Simulation summary

crystal	symmetry	functional	remark	calculated bandgap energy [eV]	expt.
tetragonal germane (GeH4)	P4_2/mcm, tetragonal	r2SCAN+rVV10	-	0.00	-
monoclinic C3Cl7N3	Cm, monoclinic	r2SCAN+D4	-	3.10	-
orthorhombic AuGd	Pmma, orthorhombic	r2SCAN meta-GGA	-	0.00	-
tetragonal Al2N4SnZn	I-4, tetragonal	r2SCANh	-	2.97	-
monoclinic ordered BaTe0.5Se1.5	Pc, monoclinic	HSE06 hybrid DFT	-	1.44	-
K3Cu2AgP2	C2/m	HSE06 hybrid DFT	-	1.94	-
orthorhombic Au2BaP4	Fddd, orthorhombic	HSE06 hybrid DFT	-	0.68	-
monoclinic CH3BF2	P2_1/m, monoclinic	HSE06 hybrid DFT	-	8.99	-
orthorhombic rubidium lead fluoride (RbPbF3)	Pmmn, orthorhombic	HSE06 hybrid DFT	-	5.33	-
NaBiS2	I41/amd	HSE06 hybrid DFT	-	1.21	NaBiS2 (alloy, Fm-3m): band gap 1.4 eV (nanostructure, optical absorption)
trigonal Be2MgP2	P-3m1, trigonal	HSE06 hybrid DFT	-	1.28	-
rhombohedral BaO3Os	R-3m, rhombohedral	GGA-PBE	-	0.00	BaO3Os (Pm-3m): band gap 0 eV (a metal, no gap)
monoclinic Cl6CrMnTl2	P2_1/c, monoclinic	r2SCAN+U	-	0.86	-
tetragonal Ba2InKO4	I-42m, tetragonal	r2SCANh	-	4.07	-
LiCuO	F-43m	HSE06 hybrid DFT	-	0.40	-
triclinic As4CsFO6	P1, triclinic	rev-vdW-DF2	-	2.81	-
ε-NbN	P63/mmc	r2SCAN meta-GGA	-	0.00	NbN (δ, cubic, Fm-3m): band gap 0 eV (a metal, no gap)
LiMn2SbO6	P312	r2SCAN meta-GGA	-	0.95	-
Hf3Cd	R3m	r2SCAN meta-GGA	-	0.00	-
tetragonal potassium tetrafluoroborate (KBF4)	I-4, tetragonal	r2SCAN meta-GGA	-	9.17	-
orthorhombic lanthanum vanadite (LaVO3)	Pnma, orthorhombic	HSE06 hybrid DFT	-	2.65	optical gap 1.0 eV (indirect absorption edge, approximate)
orthorhombic Ba2OSe	Pmmn, orthorhombic	r2SCAN meta-GGA	-	2.44	-
Te2SO7	Pmn21	r2SCAN+rVV10	-	4.07	-
tetragonal Co6CuFe4Zr	P4/mmm, tetragonal	GGA-PBE	-	0.00	-
HoO(OH)	Pmn21	HSE06 hybrid DFT	4f levels left out	5.82	-
triclinic copper dichromate (CuCr2O7)	P1, triclinic	r2SCAN+U	-	0.89	-
tetragonal Cl12Cs4RhSb	P4/mmm, tetragonal	r2SCAN+rVV10	-	0.07	-
cubic Mg4O13S3	P-43m, cubic	HSE06 hybrid DFT	-	6.84	-
orthorhombic ordered ZrBr0.5Cl1.5	Pnma, orthorhombic	HSEsol	-	0.73	-
CuBr	Fm-3m	rev-vdW-DF2	-	0.15	CuBr (F-43m): band gap 2.94 eV (298 K)
FeAsTe	P21/c	HSE06 hybrid DFT	-	0.00	-
tetragonal CoI4K2	I-42m, tetragonal	r2SCAN meta-GGA	-	1.72	-